Mn2CoGe (manganese cobalt germanide) (space group F-43m, No. 216), applied [110]–[001] shear of +4.5% by r2SCAN+rVV10 => calculated band gap 0.00 eV
Pt5GaP (platinum gallium phosphide) (space group P4/mmm, No. 123), uniaxial strain ε = -3% along [110] by rev-vdW-DF2 => density of states within about 0.2 eV of the Fermi level 0.204 states/eV per atom, energy relative to the unstrained cell 15.11 meV/atom, uniaxial stress, positive in tension -10.74 GPa
Ga3Al2P2Sb3 (space group R3m, No. 160), in the unit cell of Ga3Al2As2Sb3 by HSE06 (remark: without LO-TO splitting) => highest zone-center phonon 414 cm-1
Nb2Hf2GeSi (space group P4mm) by LDA => volume 17.1 Å³/atom
Ag-Au-Sn compound Ag3Au2Sn (space group C2, No. 5) by r2SCAN+SOC => density of states within about 0.4 eV of the Fermi level 0.258 states/eV per atom, energy of mixing from Au5Sn and Ag5Sn in the R32 structure -40.03 meV/atom
CdSiBr6 (space group R-3, No. 148) by BEEF-vdW => formation energy -0.74 eV/atom
Cd2Sn2P3Sb (space group C2, No. 5) by mBJ => hole mass (harmonic mean over directions) 0.175 m_e
Cu-Al compound Cu7Al (space group P-6m2, No. 187) by PBEsol => resistivity from phonons at 300 K (in the basal plane) 4.088 μΩ cm, resistivity from phonons at 300 K (along c) 2.994 μΩ cm, electron-phonon coupling constant λ 0.176, electrons' mean free path at 300 K 25.54 nm
KLaGeF6 (space group P3, No. 143) by LDA => calculated smallest direct gap 4.542 eV
Ag3In (space group I4/mmm) by PBEsol => volume 17.7 Å³/atom [measured: Ag3In (Pm-3m): volume = 17.79 Å³/atom (diffraction)]
Rh2O3(II)-type indium(III) oxide, uniaxial strain ε = +0.75% along [010] by sX-LDA => calculated smallest direct gap 2.248 eV [measured: unstrained In2O3 (Ia-3): band gap = 2.89 eV]
Mg-Zr-Ir-In compound MgZrIrIn (space group F-43m, No. 216), under uniaxial strain of +3% in the [110] direction, other dimensions fixed by TM => calculated smallest direct gap 1.282 eV
Ni-In compound Ni2In3 (space group P-3m1, No. 164), uniaxial strain ε = +1.6% along [11-20] by M06-SX => density of states within about 0.2 eV of the Fermi level 0.241 states/eV per atom
Ti-Ni-Ag compound Ti4NiAg (space group P4/mmm, No. 123), in the unit cell of Ti4NiCu by PBEsol => lowest optical phonon at the zone centre (negative if imaginary) 110.2 cm⁻¹
ZnCd2STe2 (space group I-4m2, No. 119) by PBEsol => formation energy -0.44 eV/atom
LaZnSn2Si (lanthanum zinc tin silicide) (space group I4mm, No. 107), in the unit cell of LaZnAl2Si by HSE06 => calculated band gap 0.00 eV
La-Ni-In compound LaNi4In (space group F-43m, No. 216) by r²SCAN => lowest optical phonon at the zone centre (negative if imaginary) 97.54 cm⁻¹
barium disulfide (space group Immm, No. 71), ε_biax = +3.6% in the (010) plane by GAM => lowest optical phonon at the zone centre (negative if imaginary) 89.02 cm⁻¹
Sr2ZrPbO6 (space group Pm) by PBEsol => formation energy -2.47 eV/atom
B2 PdCu (space group Pm-3m), -1.5% biaxial strain in the (111) plane, other dimensions held by PET-OMAD-S (machine-learned potential) => lowest optical phonon at the zone centre (negative if imaginary) 225.5 cm⁻¹
RbSbCl3F (space group P1, No. 1) by HSE06 => bulk modulus 8 GPa
wurtzite-stannite MnCu2SiS4 by PBEsol => volume 17.8 Å³/atom
Ba2Bi3 (space group Immm), +1% biaxial strain in the (001) plane by PBEsol => density of states within about 0.2 eV of the Fermi level 0.467 states/eV per atom, energy relative to the unstrained cell 1.974 meV/atom, mean in-plane stress, positive in tension 0.825 GPa
RbKAuAs (rubidium potassium gold arsenide) (space group P2_1/m, No. 11), ε_biax = -0.75% in the (010) plane by r²SCAN => longest distance from Rb to its first shell of neighbours 4.273 Å, strain normal to the (010) plane 0.772 %
TiRh2 (space group Cmmm) by r²SCAN => density of states within about 0.2 eV of the Fermi level 0.649 states/eV per atom
TlPbGaF6 (thallium lead gallium fluoride) (space group P3, No. 143) by TASK => calculated smallest direct gap 6.767 eV
Mg3ZnGe2O8 (space group R-3m, No. 166) by BLYP (remark: doubtful: it includes the strain energy of another functional's geometry) => formation energy -2.20 eV/atom
W2GaSi3 (tungsten gallium silicide) (space group P4mm, No. 99) by PET-OMat-S (machine-learned potential) => elastic constant C44 160.2 GPa, Poisson's ratio (Hill average) 0.227, longitudinal speed of sound in a polycrystal 5.990 km/s, transverse speed of sound in a polycrystal 3.560 km/s, elastic Debye temperature 485.5 K
Ir2Ni4In2BC (space group I4/mmm, No. 139) by PBEsol+SOC => density of states within about 0.2 eV of the Fermi level 0.559 states/eV per atom
L10 CoFe (space group P4/mmm) by r²SCAN => density 8.532 g/cm³, mean distance to the nearest neighbour 2.489 Å, lattice constant a 2.489 Å, lattice constant c 3.607 Å, mean distance from the Fe site to its 12 nearest neighbours 2.509 Å [measured: CoFe (phase not stated): density = 8.3 g/cm³ (Permendur, nominal 50% Co)]
Ga2TeS2 (space group I41md) by r2SCAN+D3(BJ) (remark: doubtful: it includes the strain energy of another functional's geometry) => formation energy -0.74 eV/atom
Mn-Ga compound MnGa2 (space group P6/mmm, No. 191) by PET-OMat-S (machine-learned potential) (remark: doubtful: it relaxed to a cell whose proportions differ from the given one's by over 8%) => formation energy 0.07 eV/atom